Simulation summary

Compound; Symmetry; System; Functional; Remark; ΔEf [eV per atom]; measured
PbSiGe2; R3m; -; PBE; doubtful: it includes the strain energy of another functional's geometry; 0.3; -
Ba3ZrTiSnO9; Amm2; -; r²SCAN; doubtful: it includes the strain energy of another functional's geometry; -3.2; -
CsRbGeF6; F-43m; -; PBE; -; -2.8; -
ordered In0.5Ga0.5S; P6_3mc; -; r²SCAN+D4; -; -0.8; -
GaSe; P-6m2; -; PBEsol+D3(BJ); doubtful: it includes the strain energy of another functional's geometry; -0.5; formation enthalpy = -159 kJ/mol, or -0.824 eV/atom (298 K)
Cs6YSc2As3Se3; P-62m; -; PBEsol; -; -0.6; -
Ga2AlP2As; P3m1; -; PBEsol; -; -0.4; -
La4Te3SO4; Cm; -; PBE; -; -2.5; -
Tl3SiF7; P4/mbm; -; RPBE; doubtful: it includes the strain energy of another functional's geometry; -2.4; -
Sc2TiRu3; P-3m1; -; PET-OMat-S (machine-learned potential); -; -0.6; -
Mo4SeS5Te2; -; atomically thin sheet; PET-OMAD-S (machine-learned potential); -; -0.7; -
RuCoAl; I4mm; -; PBE; doubtful: it includes the strain energy of another functional's geometry; -0.3; -
Mg8ZnCdO10; R-3m; -; SevenNet-l3i5 (machine-learned potential); -; -2.4; -
Hf5Al2C3; R-3m; -; r²SCAN+rVV10; doubtful: it includes the strain energy of another functional's geometry; -0.9; -
Ti2NbN3; I4/mmm; -; r²SCAN+rVV10; doubtful: it includes the strain energy of another functional's geometry; -1.8; -
HfN; P6_3mc; -; PBEsol; -; -1.4; HfN (cubic, Fm-3m): formation enthalpy = -88.24 kcal/mol, or -1.913 eV/atom
Bi2Sb2SeSTe4; Cm; -; optB88-vdW; doubtful: it includes the strain energy of another functional's geometry; -0.2; -
TiBrCl; P4/nmm; -; PET-OMat-S+D3(BJ) (machine-learned potential); -; -1.2; -
CoPtGeSi; Pm; -; LDA; doubtful: it includes the strain energy of another functional's geometry; -0.5; -
PrNi2B2C; I4/mmm; -; PBEsol; -; -0.5; -
GaBSb2; P3m1; -; PBEsol; -; 0.3; -
CrSi2-type TaGe2; -; -; PBEsol; -; -0.3; -
SrLaGe4; P6/mmm; -; PET-OMat-S (machine-learned potential); -; -0.5; -
Ni6CuAgAl8; Cmmm; -; PBEsol; -; -0.5; -